[r2SCAN] K4PbO4 (space group P-1): volume per atom = 20.8 Å³/atom; vs expt.: volume 20.79 Å³/atom (diffraction)
[r2SCANh] ZnBe2N2 (space group Cm, no. 8): volume per atom = 8.2 Å³/atom
[r2SCAN] HfOsIr (space group Pnma, no. 62): volume per atom = 16.1 Å³/atom
[r2SCAN] Na2RuRh3B4 (space group C2): volume per atom = 14.1 Å³/atom